compound	space group	system	theory	remark	result	observed
vacancy-ordered double perovskite Cs2TeBr6	Fm-3m	-	DD-r²SCANH	-	calculated band gap 3.70 eV	optical gap 2.68 eV (powder, UV-visible absorption)
V5Mo2	I4/mmm	-	PET-OMAD-S (machine-learned potential)	-	lowest Γ-point phonon frequency excluding acoustic modes (imaginary reported as negative) 53.00 cm⁻¹	-
Mg2AgZn2Hg	C2/m, No. 12	(001) plane strained biaxially by +0.75%	DFT (PBEsol)	-	longest center-to-vertex distance in the Mg coordination polyhedron 3.316 Å; strain perpendicular to the (001) plane -0.497 %	-
Si3CO8	P1, No. 1	-	HSE06 hybrid DFT	-	calculated band gap 7.91 eV	-
Ta4TeSe7	P3m1	-	HSE06+D3(BJ)	-	calculated band gap 0.00 eV	-
SrMg2H6	P4/mmm, No. 123	external pressure of 16 GPa	MS2	-	mean atomic volume 10.0 Å³/atom	-
SrLaInSn	F-43m, No. 216	-	DFT (PBEsol)	-	ΔEf -0.56 eV per atom	-
K2Rb2SSe	P4mm, No. 99	-	PET-OMat-S (machine-learned potential)	-	lowest Γ-point phonon frequency excluding acoustic modes (imaginary reported as negative) -36.04 cm⁻¹	-
ZnHg3S2Se2	C2, No. 5	-	MACE-MPA-0 (machine-learned potential)	-	bulk modulus B0 47 GPa	-
Ba4Pt	P2/m	-	DFT (PBEsol)	-	a 7.341 Å; unit-cell parameter b 4.548 Å; unit-cell parameter c 7.563 Å; crystal density 4.896 g/cm^3; mean nearest-neighbour (NN) spacing 3.046 Å; conventional unit cell angle β 91.01 deg	-
NaIH6	R-3m, No. 166	-	PBEsol+SOC	-	ΔEf 0.69 eV per atom	-
SrPt2	Fd-3m, No. 227	-	HSE06 hybrid DFT	doubtful: it includes the strain energy of another functional's geometry	ΔEf -0.94 eV per atom	-
In4Se3S	Cm, No. 8	-	HSE06+D3(BJ)	-	effective mass of electrons 0.13 m0	-
Li2AlGaI8	C2, No. 5	-	r2SCAN meta-GGA	-	calculated minimum vertical band gap 3.152 eV	-
NaLiSc2Se4	I-4, No. 82	-	SCAN	doubtful: it includes the strain energy of another functional's geometry	ΔEf -1.60 eV per atom	-
ZnAc2O4	I4/mmm, No. 139	-	MACE-MPA-0 (machine-learned potential)	-	lowest Γ-point phonon frequency excluding acoustic modes (imaginary reported as negative) 28.17 cm⁻¹	-
HfNbO4	I-4m2, No. 119	external pressure of 4 GPa	HSE06 hybrid DFT	-	calculated band gap 0.00 eV	-
SrAg2Se2	P-3m1	-	HISS+SOC	-	effective mass of electrons 0.16 m0	-
ullmannite-type IrBiS	-	-	r2SCAN meta-GGA	-	lowest Γ-point phonon frequency excluding acoustic modes (imaginary reported as negative) 85.16 cm⁻¹; average lattice thermal conductivity at room temperature 15.54 W m⁻¹ K⁻¹; lattice thermal conductivity (κxx + κyy + κzz)/3 at room temperature with one isotope per element 15.63 W m⁻¹ K⁻¹	-
Na2FeBr4	Cmmm	-	HSE06 hybrid DFT	-	net spin moment 0.57 μB per atom	-
CsBaCl3	P4/mbm, No. 127	-	DFT (PBEsol)	-	Voigt–Reuss–Hill shear modulus 6.87 GPa; isotropic Young's modulus in the Voigt–Reuss–Hill (VRH) scheme 18.39 GPa; elastic constant C11 22.13 GPa; elastic constant C12 17.56 GPa; elastic constant C13 10.40 GPa; elastic constant C33 55.55 GPa	-
AgCuZn2	P4/mmm, No. 123	-	PET-OMAD-S (machine-learned potential)	without LO-TO splitting	highest phonon wavenumber at q = 0 (without LO–TO splitting) 192 cm⁻¹	-
CaCu2Sn2	C2/m, No. 12	ε_[001] = -1.5%, uniaxial	DFT (PBEsol)	-	mean atomic volume 20.6 Å³/atom	-
Hf3TaO	Pm-3m, No. 221	-	OFR2	-	density of states within about 0.2 eV of the Fermi energy 0.478 states/eV per atom	-
Mg2Zn4Se3Te3	P3m1, No. 156	-	r2SCAN meta-GGA	-	mean atomic volume 27.0 Å³/atom	-
LiHg2AlSe4	I-4, No. 82	-	optB88-vdW	-	ΔEf -0.76 eV per atom	-
LiZrRhGe	F-43m, No. 216	-	HSE06 hybrid DFT	-	calculated band gap 2.10 eV	-
Mg4SiGeO8	F-43m, No. 216	-	MACE-MPA-0+D3(BJ) (machine-learned potential)	-	bulk modulus B0 164 GPa	-
Cd9InSb2	P-3m1, No. 164	-	MACE-MPA-0 (machine-learned potential)	-	Voigt–Reuss–Hill shear modulus 4.66 GPa; isotropic Young's modulus in the Voigt–Reuss–Hill (VRH) scheme 13.34 GPa; elastic constant C11 31.64 GPa; elastic constant C12 28.66 GPa; elastic constant C13 40.11 GPa; elastic constant C33 68.51 GPa	-
SrMg5	P6/mmm, No. 191	-	rev-vdW-DF2	-	ΔEf -0.04 eV per atom	-
monoclinic SrAl2O4	-	-	r2SCAN meta-GGA	-	mean atomic volume 13.7 Å³/atom	volume 13.71 Å³/atom (diffraction)
L21 InLaAg2	-	-	r2SCAN meta-GGA	-	calculated band gap 0.00 eV	-